First-principles data

FePd (space group I41/amd), +0.5% isotropic strain within the (001) plane by PET-OMat-S (machine-learned potential) (remark: without LO-TO splitting) → ω_max(Γ) 218 cm-1
MgS3Zn2 (space group Cmc21) by PBEsol (remark: without LO-TO splitting) → ω_max(Γ) 379 cm-1
S4TeZn5 (space group P3m1), uniaxially strained by -2% along [1-100] by PET-OMAD-S (machine-learned potential) (remark: without LO-TO splitting) → ω_max(Γ) 343 cm-1
BrCaInO2 (space group C2/m) by r2SCAN (remark: without LO-TO splitting) → ω_max(Γ) 575 cm-1
CoCu (space group Pm-3m) by EAM (force field) (remark: without LO-TO splitting) → ω_max(Γ) 260 cm-1
CaZrGeO5 (space group C2/c), -0.8% biaxial strain in the (001) plane by PBEsol (remark: without LO-TO splitting) → ω_max(Γ) 842 cm-1
PbS2Sn (space group R-3m) by r2SCAN (remark: without LO-TO splitting) → ω_max(Γ) 229 cm-1
MgPd5 (space group Cmmm), (001)-plane biaxial strain: +2.4%, cell clamped out of plane by r2SCAN (remark: without LO-TO splitting) → ω_max(Γ) 234 cm-1
BeMgTe4Zn2 (space group R3m), -1.6% isotropic strain within the (10-10) plane by r2SCAN (remark: without LO-TO splitting) → ω_max(Γ) 478 cm-1
Ba2O4Pt (space group Pbam) by r2SCAN (remark: without LO-TO splitting) → ω_max(Γ) 567 cm-1
O6TiZn2Zr (space group R3) by SevenNet-l3i5+D3(BJ) (machine-learned potential) (remark: without LO-TO splitting) → ω_max(Γ) 736 cm-1
rocksalt CaO, +1% isotropic strain within the (110) plane by BLYP+D3 (remark: without LO-TO splitting) → ω_max(Γ) 284 cm-1; vs experimental value: unstrained CaO (Fm-3m): highest zone-centre phonon = 295 cm⁻¹ (infrared dielectric response)
Ag5Sc (space group P4/mmm) by r2SCAN (remark: without LO-TO splitting) → ω_max(Γ) 194 cm-1
Al2C3Ta (space group P-3m1), +1% isotropic strain within the (10-10) plane by HSE06 (remark: without LO-TO splitting) → ω_max(Γ) 699 cm-1
Cl6PRb (space group C2/m) by HSE06 (remark: without LO-TO splitting) → ω_max(Γ) 467 cm-1
HfPt2 (space group Cmcm) by PBEsol (remark: without LO-TO splitting) → ω_max(Γ) 162 cm-1